DFT results

HSE06 run on Ti₂WRh, (110)-oriented slab, ≈9 Å thick, Ti → Hf substitution at the outermost Ti sites finished: work function Φ = 4.45 eV
r2SCAN run on Pt3In2 (P63/mmc), Cu substituting for Pt, 1 in 24 finished: average DOS within approximately ±0.4 eV of the Fermi level = 0.217 states/eV per atom
r²SCAN+rVV10 run on KTaO₃ (potassium tantalate) (#148), (112̄0) slab, slab thickness = 8.1 Å finished: theoretical direct gap Eg,dir = 4.806 eV; vs expt.: bulk KTaO3 (Pm-3m): smallest direct gap 4.35 eV (single crystal, spectroscopic ellipsometry)
HSE06 run on Ru2CoAl3 (Fmmm), Ga substituting for Al (next to 2 Co and 6 Ru), 1 in 12 (remark: doubtful: it includes the strain energy of another functional's geometry) finished: substitution energy E_sub = 0.73 eV
MACE-MPA-0 (machine-learned potential) run on LaYPS (R3m) finished: bulk modulus = 80 GPa
PBEsol run on MgHfPt₂Bi₂(110) surface (#122), slab thickness = 4.6 Å finished: electron affinity (EA) = 3.91 eV
mBEEF run on MgC₂ (magnesium acetylide) (#136), point defect Au_Mg, 1-in-16 replacement finished: net μ_spin per cell = 1 Bohr magnetons, maximum site-projected spin moment = 0.413 Bohr magnetons
PBEsol run on Co₂Pd₅Ni₅ (#12), neutral point defect V_Ni (next to 4 Co, 2 Ni and 6 Pd), 36 atoms/cell finished: average outward relaxation of the first-neighbor shell around the defect = -0.020 angstrom, maximum atomic displacement in the host lattice = 0.141 angstrom
HLE17 run on Mg₃Sn₅O₈ (#35), two-dimensional structure, 2 monolayers (remark: doubtful) finished: hole effective mass (harmonic mean over directions) = 1.626 m_0
WC run on rock-salt barium telluride (#225) finished: theoretical band-gap energy = 1.55 eV
r2SCAN run on Ti₃CoS₆(112̄0) surface (#148), slab thickness = 5.7 Å finished: avg. NN distance rNN = 2.286 angstrom, separation of the film's two opposite outermost atomic planes = 5.515 angstrom, shortest interatomic distance = 2.237 angstrom
PBEsol run on Ru₃Co₆Cu₅ (#156), point defect Au_Ru (site 2 of 3), 11.1% Au substitution finished: a-axis lattice constant = 2.562 angstrom, lattice parameter c = 28.59 angstrom, mean distance between the dopant and its 12 nearest neighbours = 2.614 angstrom, lattice volume change on a per-atom basis = 0.780 %